First-principles data

Task: estimate the r²SCAN+rVV10 result for SeSi2 (space group Cmcm, orthorhombic).
Answer: volume 22.8 Å³/atom

Task: estimate the Boltzmann equation in r²SCAN, with Hf's mass set to 118.7 result for Ca3Hf2O7 (space group Cmc2_1, orthorhombic) (temperature: 300, grain: 20, mass of: Hf, mass: 118.7).
Answer: share of κ_lat due to interband phonon tunnelling at 300 K (r2SCAN, Boltzmann equation, mass substitution on one element) 16.91 %, r2SCAN BTE 4ph share of heat-carrying phonon scattering at T = 300 K with mass substitution on one element 8.7 %, κ-weighted median phonon MFP at 300 K with mass substitution on one element (Boltzmann transport, r2SCAN meta-GGA) 35.5 nm, κ_ph,a (300 K, r2SCAN BTE, modified mass for one atomic species) 3.51 W m-1 K-1, κ_L along b at 300 K (r2SCAN, phonon BTE, modified mass for one element) 4.29 W m-1 K-1 and lattice thermal conductivity along the c axis at 300 K (BTE, r2SCAN, one element's mass modified) 4.15 W m-1 K-1

Task: estimate the DFT (r2SCAN) result for Ag10Al2Ca (space group Fmmm, orthorhombic).
Answer: formation energy from the elements -0.11 eV atom⁻¹

Task: estimate the r²SCAN+rVV10 result for Ga4S (space group I4/m, tetragonal).
Answer: formation energy from the elements 0.05 eV atom⁻¹

Q: What does DFT (PBEsol) give for SSb3Sc4 (space group Cmmm, orthorhombic)?
A: The net magnetization is 0.00 Bohr magnetons per atom.

Q: What does hybrid DFT (HSE06) give for CdP4 (space group P21/c)?
A: The κ_L along the highest-κ_L direction (BTE, HSE06, 300 K) is 1.31 W m-1 K-1.

Task: estimate the DFT (r2SCAN) result for Ge3La6N2 (space group I4/mmm, tetragonal).
Answer: formation energy from the elements -1.15 eV atom⁻¹

Q: What does r²SCAN+U give for Ni2V2O7 (space group P21/c)?
A: The crystal density is 4.40 g/cm^3 and the signed distance to the hull of all other phases (positive above) is -5 meV/atom.

Q: What does DFT (r2SCAN) give for F5GaMg (space group C222_1, orthorhombic)?
A: The crystal density is 4.09 g/cm^3, the signed distance to the hull of all other phases (positive above) is 17 meV/atom and the E_coh per atom is 4.56 eV atom⁻¹.

Q: What does Meep, on r²SCAN give for La6O12Zr (space group R-3, rhombohedral)?
A: The 248 nm extinction ratio as a wire-grid polarizer is 2.0 dB and the transmission of the wire grid at 248 nm is 93 %.

Task: estimate the DFT (r2SCAN) result for Ba3LiN (space group P6_3/mmc, hexagonal).
Answer: formation energy from the elements -0.38 eV atom⁻¹

Task: estimate the DFT (r2SCAN) result for KNb6Se8 (space group P-3).
Answer: volume 20.9 Å³/atom

Q: What does PBEsol, with HSE06's band energies give for Ag2ZnSiTe4 (space group I-4) (carriers: electrons)?
A: The n-type Seebeck coefficient magnitude predicted by that model for 10¹⁸ carriers/cm³ is 210 uV/K and the electron density-of-states effective mass (HSE06) is 0.14 m_0.

Task: estimate the DFT (r2SCAN) result for BiLa4Se3 (space group R-3m, rhombohedral).
Answer: r2SCAN square-wire resistivity ρ (w = 8 nm, T = 300 K) 55.6 μΩ cm

Task: estimate the hybrid DFT (HSE06) result for antifluorite magnesium silicide.
Answer: calculated minimum direct band gap 2.57 eV
When it is measured, the smallest direct gap is 2.1 eV (fluorite, Γ15 to Γ1 transition, from optical spectra).

Q: What does DFT (r2SCAN) give for the (010) face of CdCsSmTe3 (space group Cmcm, orthorhombic)?
A: The surface energy per unit area is 0.19 J/m2.

Q: What does hybrid DFT (HSE06) give for Cd3In2Se6 (space group R3, rhombohedral)?
A: The calculated minimum direct band gap is 1.67 eV.

Task: estimate the Ziman's formula (on r²SCAN's electron-phonon coupling, with PBEsol's spin-orbit correction) result for B3Cu2Ir4 (space group Amm2, orthorhombic).
Answer: (1/ρ)(dρ/dT) of the phonon-limited resistivity at 300 K in r2SCAN with any SOC correction 0.399 % per K

Q: What does DFT (r2SCAN) give for Ge2PtSm (space group Immm, orthorhombic) (remark: 4f moments left out)?
A: The net magnetization is 0.00 Bohr magnetons per atom.

Task: estimate the hybrid DFT (HSE06) result for BaAg2SiS4 (space group I222).
Answer: smallest HSE06 direct gap between the first and second conduction bands near the band edge (up to 5 eV) 1.35 eV

Q: What does r²SCAN+rVV10 give for InSbSe (space group Pm)?
A: The bulk modulus B is 22 GPa.

Task: estimate the DFT (PBEsol) result for CoTi2O5 (cobalt dititanate) (space group Cmcm, orthorhombic).
Answer: maximum local magnetic moment 2.30 μB, saturation magnetisation μ_0M_s 0.00 T and energy gain of the FM state over the most stable alternative spin configuration -52 meV per magnetic atom

Task: estimate the r²SCAN's bands fitted to HSE06's (with spin-orbit coupling) result for Pb2P2Se6 (lead hexaselenohypodiphosphate) (space group P2_1/c, monoclinic).
Answer: band gap used in the calculation (HSE06 with spin-orbit coupling) 2.04 eV

Task: estimate the DFT (r2SCAN) result for Co3GaZr3 (space group Cmcm, orthorhombic).
Answer: net magnetization 0.00 Bohr magnetons per atom

Q: What does hybrid DFT (HSE06) give for spinel zinc gallate (space group Fd-3m, cubic)?
A: The κ_ph(300 K) along a from HSE06 Boltzmann transport calculations is 23.29 W m-1 K-1, the κ_L along b at 300 K (BTE, HSE06) is 23.29 W m-1 K-1, the lattice thermal cond. κ_latt ∥ c (T = 300 K, HSE06, Boltzmann eq.) is 23.29 W m-1 K-1, the Λ_50 at 300 K (phonon BTE, HSE06) is 182.1 nm, the average isotopically pure lattice thermal conductivity at 300 K (BTE, HSE06) is 23.66 W m-1 K-1 and the Γ_4ph/Γ_total of heat-carrying modes (300 K, BTE, HSE06) is 4.3 %.
Experimentally, it has a thermal conductivity of 22.1 W/(m K) (spinel, single crystal, 298 K).

Q: What does r²SCAN+U+rVV10 give for B2CrInO6 (space group R-3, rhombohedral)?
A: The crystal density is 4.98 g/cm^3 and the signed distance to the hull of all other phases (positive above) is -1 meV/atom.

Task: estimate the r²SCAN+U result for V3O5 (space group P2/c).
Answer: formation energy from the elements -2.52 eV atom⁻¹
In the lab, V3O5 (P2/c) shows a formation enthalpy of -2.5 eV/atom (298 K).

Q: What does r²SCAN with spin-orbit coupling give for GaHgSbTe (space group R3m, rhombohedral)?
A: The E_inv (r2SCAN, negative for inverted bands) is -0.43 eV.

Q: What does r²SCAN+rVV10 give for Hg3TeSe2 (space group Cc)?
A: The bulk modulus B is 49 GPa.

Task: estimate the hybrid DFT (HSE06) result for Ba2O3Pb (space group P-1, triclinic).
Answer: net magnetization 0.00 Bohr magnetons per atom

Q: What does DFT (r2SCAN) give for AsInO3 (space group Pnma, orthorhombic)?
A: The ε_elec from r2SCAN is 4.67.

Q: What does r²SCAN+rVV10 give for HfO2 (hafnia) (space group Pca2_1, orthorhombic)?
A: The shear modulus of elasticity is 122 GPa and the E-modulus is 310 GPa.
Experimentally, HfO2 (P21/c) has a shear modulus of 109.2 GPa (powder, sonic resonance at room temperature). Experimentally, HfO2 (monoclinic, P21/c) has a Young's modulus of 240 GPa (298 K).